r2SCAN run on Ti₄Ta₂C₅ (space group C2/m, no. 12) finished: volume = 11 Å³/atom
r2SCAN run on ScHf₂Sn (space group P4/mmm, no. 123) finished: volume = 22 Å³/atom
r2SCAN run on scheelite-type NaNdW₂O₈ (space group I4̄, no. 82) finished: volume = 13 Å³/atom
r2SCAN+U run on MnTi₂S₆ (space group P3̄m1, no. 164) finished: volume = 20 Å³/atom
HSE06 run on Li₂PbGeO₄ (space group I4̄2m, no. 121) finished: volume = 12 Å³/atom
r2SCAN+U run on Cs₃CoBr₅ (space group I4/mcm, no. 140) finished: volume = 40 Å³/atom [observed: volume = 37.39 Å³/atom (diffraction)]
HSE06+D3 run on CsBeF₃ (space group Pnma, no. 62) finished: volume = 18 Å³/atom [observed: volume = 18.54 Å³/atom (diffraction)]
vdW-DF3-opt2 run on Ta₂Sn (space group I4/mmm, no. 139) finished: volume = 19 Å³/atom
r2SCAN+U run on Ba₃Fe₂TiO₈ (space group Ama2, no. 40) finished: volume = 14 Å³/atom
r2SCAN run on Mn7GaN2 (space group P4/mmm) finished: volume = 12 Å³/atom
HSE06 run on Y₄CuI₅ (space group C2/m, no. 12) finished: volume = 34 Å³/atom
r2SCAN+rVV10 run on Cd₃Te₂S (space group Cmc2₁, no. 36) finished: volume = 31 Å³/atom